Simulation summary

## CSe2 (carbon diselenide) (P-3m1)
LAK results
remark: doubtful: it includes the strain energy of another functional's geometry
energy relative to the Pnma phase: 1049 meV/atom

## TiHfSr3O7 (I4mm)
PBE0 results
theoretical band gap Eg: 4.04 eV

## C4H8I4Sn (P-42_1c), under biaxial strain of +1.5% in the (110) plane
DD-r2SCANH results
theoretical smallest direct gap: 5.656 eV

## ZnCu2Ca2O2S2 (I4/mmm), under biaxial strain of -1.5% in the (100) plane
hybrid DFT (HSE06) results
theoretical band gap Eg: 2.23 eV

## Cd5ZnS2Te4 (P3m1)
hybrid DFT (HSE06) results
volume per atom: 30.8 A^3/atom

## Y2MnS4 (Fd-3m), +3% uniaxial strain along [001], other dimensions held
DFT (PBEsol) results
me*: 0.24 m_0

## Pb2HfMgO6 (F-43m)
DFT (PBEsol) results
volume per atom: 14.2 A^3/atom

## WZ indium arsenide, uniaxial strain ε = +1% along [0001]
GFN1-xTB (tight binding) results
volume per atom: 28.2 A^3/atom
measured: unstrained InAs (F-43m): volume 27.79 Å³/atom (diffraction)

## TaSn2Sc3Ca3O14 (P321)
DFT-LDA results
theoretical band gap Eg: 3.02 eV

## SrHgIn3 (I4mm)
DFT (r2SCAN) results
volume per atom: 27.9 A^3/atom

## Al4CuAg3 (Pmmm)
PET-OMat-S (machine-learned potential) results
lowest ω_opt(Γ) (< 0 if imaginary): 45.79 cm-1

## AlNa2H5 (P4/mmm)
DD-PBE0 results
theoretical smallest direct gap: 4.706 eV
median of the optical transition energies: 9.661 eV

## AuPd5Sb3 (P6_3/mcm), pressurized to 2.5 GPa
DFT (PBEsol) results
volume per atom: 17.1 A^3/atom

## wurtzite zinc telluride (P6_3mc), uniaxial strain ε = +1% along [11-20]
Stillinger-Weber (force field) results
E(ε) − E(0): 0.499 meV/atom
uniaxial stress (tension positive): 0.579 GPa

## VRuNiPt (Pmmm)
DFT (PBEsol) results
formation energy: -0.32 eV atom⁻¹

## AlCoCr (I4mm)
DFT (r2SCAN) results
volume per atom: 11.5 A^3/atom